Computed values

Q: What does PET-OMat-S (machine-learned potential) give for D022-Ga3Ti (-0.8% (100) biaxial strain)?
A: The mean atomic volume is 15.7 Å3/atom.
When unstrained Ga3Ti (I4/mmm) is measured, the volume is 15.67 Å³/atom (diffraction).

Task: estimate the DFT (r2SCAN) result for MgS [P3m1] (-1% (0001) biaxial strain).
Answer: mean atomic volume 22.4 Å3/atom
In the lab, unstrained MgS (Fm-3m) shows a volume of 17.61 Å³/atom (diffraction).